Simulation summary

trirutile cobalt(II) antimonate by LAK => lattice constant a 4.702 Å, lattice constant c 9.418 Å; vs experimental value: a = 4.64, c = 9.25 Å (trirutile)
pentasilver orthoperiodate (space group R-3c) by r2SCAN+rVV10 => lattice constant a 5.849 Å, lattice constant c 32.521 Å; vs experimental value: a = 5.937, c = 32.147 Å (diffraction)
RbCuZrS3 (space group Cmcm) by r2SCAN+D4 => volume 22.4 Å³ per atom
aluminum trichloride (space group C2/m) by DFT-HSE06 => calculated least direct gap 7.02 eV
K2Au2SnS4 (space group P-1), on the r2SCAN+rVV10 structure by G0W0 from r2SCAN => calculated least direct gap 3.46 eV
rock-salt lithium hydride by revPBE => calculated least direct gap 3.15 eV
chalcopyrite silver aluminum disulfide by r2SCAN+D4 => formation energy -0.91 eV per atom
ferroelectric lithium metatantalate (space group R3c) by HSEsol => volume 10.3 Å³ per atom; vs experimental value: volume 10.57 Å³/atom (293 K, diffraction)